We ran DFT-PBEsol on the neutral point defect V_Te in scandium gallium telluride Sc₆GaTe₂ [P6̄2m] (27-atom supercell) and found that its N(E) within ~0.4 eV of E_F is 1.199 states/eV per atom. When a neutral Mg interstitial in RbMgH3 [Pm-3m] (40-atom cell, from the pure elements) is calculated with DFT (LDA) (remark: doubtful: it includes the strain energy of another functional's geometry), the energy of formation is 4.43 eV. When the (100) surface of SnSb [I-4m2] (15.1 Å film) is calculated with optB88-vdW, the γ_surf is 0.46 J/m2. When the (112̄0) face of scandium cadmium indium oxide ScCdInO₄ [R3m] (d_slab = 8.5 Å) is calculated with PBE0+D3(BJ)-ATM, the calculated min. direct gap is 3.886 eV. When ordered Hf₀.₅Zr₀.₅O₂ [Pc] is calculated with HSE06@PBE, the calculated min. direct gap is 6.268 eV. When MoSi2-type Ti₂Pd is calculated with DFT-PBEsol, the volume per atom is 15.6 Å³/atom. In experiments on it, the volume is 16.00 Å³/atom (diffraction). We ran DFT-r2SCAN on the (001) face of yttrium orthoniobate [P2/c] (d_slab = 7.9 Å) and found that its average nearest-neighbor distance is 1.937 Å, its separation of the film's two opposite outermost atomic planes is 7.255 Å and its separation of the closest pair of atoms is 1.832 Å. We ran DFT-PBE on Ba₄Mg₂In₂Si₃Ge [Fmm2] and found that its N(E) within ~0.4 eV of E_F is 0.479 states/eV per atom.